Within LDA, AlIn$_{3}$NP$_{3}$ [Cm] (+2.4% shear, axes [100] and [010]) is found to have a theoretical band gap of 0.00 eV.
RaPbTeO$_{6}$ [P312] was studied in HISS, where its theoretical band gap equals 3.95 eV.
Zn$_{2}$SnO$_{4}$ [Imma] was studied in DD-r²SCANH+SOC, where its theoretical band gap equals 2.53 eV.
Within HSE06, Ga$_{3}$AlSbP$_{2}$N [Pmm2] is found to have a theoretical band gap of 0.00 eV.
Within PBEsol, Au$_{2}$CuAl [P4/mmm] is found to have a theoretical band gap of 0.00 eV.
Within HSE06, RbZnSb [P$\bar{6}$m2] (cell parameters taken from RbZnAs) is found to have a theoretical band gap of 0.90 eV.
Within PBEsol, K$_{2}$MgZnSTe$_{2}$ [Cm] is found to have a theoretical band gap of 2.10 eV.
α-Ca (uniaxial [111] strain of +3%) was studied in PBEsol, where its theoretical band gap equals 0.00 eV. When unstrained Ca (fcc, Fm-3m) is measured, the band gap is 0 eV (a metal, no gap).
CaInGe [P3m1] was studied in HSE06, where its theoretical band gap equals 0.00 eV.
Na2LiRhH6 [P-3m1] (-1.6% biaxial strain in the (0001) plane) was studied in RS-DDH, where its theoretical band gap equals 5.21 eV.
In2TeS5 [P1] was studied in revTPSS, where its theoretical band gap equals 1.95 eV.
MgGa$_{4}$O$_{7}$ [C2/c] was studied in HSE06, where its theoretical band gap equals 4.51 eV.
Within HSE06, In$_{2}$GaAlN$_{4}$ [P$\bar{4}$2m] (ε$_{biax}$ = -3% in the (001) plane, all other strains zero) is found to have a theoretical band gap of 2.17 eV.
Within MS-B86bl, Hf$_{2}$Mo$_{3}$Pt [R$\bar{3}$m] (cell parameters taken from Hf$_{2}$Ta$_{3}$Pt) is found to have a theoretical band gap of 0.00 eV.
La$_{4}$SnSe$_{3}$ [I4/mmm] (under uniaxial strain of +1.6% in the [100] direction, other dimensions fixed) was studied in HSE06, where its theoretical band gap equals 0.00 eV.
monoclinic Ga$_{2}$S$_{3}$ [Cc] (biaxially strained by -1.2% in the (001) plane) was studied in HSE06, where its theoretical band gap equals 2.96 eV. Experimentally, unstrained Ga2S3 (Cc) has a band gap of 2.8 eV.
Within HISS, BeZnSnSiP$_{4}$ [I$\bar{4}$] is found to have a theoretical band gap of 1.88 eV.
BAl$_{2}$PAs$_{2}$ [Immm] was studied in HSE06, where its theoretical band gap equals 0.00 eV.
Ba2ZnWO6 [Fm-3m] (+3.6% biaxial strain in the (110) plane, other dimensions held) was studied in r²SCAN, where its theoretical band gap equals 3.32 eV.
Within HSE06, alpha-rhombohedral B (biaxially strained by +2.4% in the (0001) plane) is found to have a theoretical band gap of 2.50 eV. Experimentally, unstrained B (phase not stated) has a band gap of 1.55 eV (298 K).
Within HSEsol, MgCdPt$_{2}$In$_{2}$ [P$\bar{4}$m2] (ε$_{biax}$ = +2% in the (001) plane, all other strains zero) is found to have a theoretical band gap of 0.00 eV.
Within optPBE-vdW, δ-Ni$_{2}$Al$_{3}$ is found to have a theoretical band gap of 0.00 eV.
Within HSE06, CaAl$_{2}$O$_{4}$ [P2$_{1}$/m] (biaxially strained by +0.8% in the (001) plane) is found to have a theoretical band gap of 6.91 eV.
InGaN2 [I-42d] (+0.5% biaxial strain in the (001) plane) was studied in rSCAN, where its theoretical band gap equals 0.74 eV. Experiment gives In0.5Ga0.5N (alloy, wurtzite, P63mc) a band gap of 1.75 eV (film, 295 K, optical absorption).